Sr2Nb5O9(2 0 1) slab [P4/mmm]
functional: r²SCAN
γ_surf: 1.4 J/m²

Ba4Sr3Mg [P4/mmm]
functional: r²SCAN
calculated density: 3.03 g/cm3
energy above the convex hull of competing phases: 16 meV atom⁻¹
cohesive energy: 1.92 eV/atom
N(EF): 0.79 per eV per atom

In3CrF6 [R-3]
functional: r2SCAN+U
cell volume per atom: 16 Å³/atom

triclinic cobalt metavanadate
functional: HSE06
remark: the magnetic order is undecided
net magnetic moment μ: 0.3 μB per atom
measured: saturation moment per atom 0.3222 μB (powder, in a saturating field, 2 K, magnetisation isotherm)

Fe6GeB2(0 0 1) slab [C2/m]
functional: r²SCAN
vacuum work function: 4.5 eV

ZrFe4Si2 [Pnnm]
functional: r²SCAN
compression modulus: 149 GPa

Te3Se(1 1 1) slab [C2/m]
functional: r2SCAN+rVV10
vacuum work function: 4.6 eV

BaMn2Ge2 [I4/mmm]
functional: r²SCAN
G: 46 GPa
Young's modulus: 109 GPa

Fe4Ni5(1 0 9) slab [I4/mmm]
functional: r²SCAN
γ_surf: 2.3 J/m²

La3Tl [Pm-3m], (211) surface
functional: r²SCAN
γ_surf: 0.9 J/m²

Fe9Ge [C2/m]
functional: r²SCAN
calculated density: 8.09 g/cm3
energy above the convex hull of competing phases: -8 meV atom⁻¹
cohesive energy: 4.64 eV/atom
N(EF): 0.42 per eV per atom
measured: Fe0.9Ge0.1 (α solid solution, Im-3m): density 7.97 g/cm³ (heat treated at 1000 C)

Sr4Fe6O13 [Iba2]
functional: r2SCAN+U
net magnetic moment μ: 0.0 μB per atom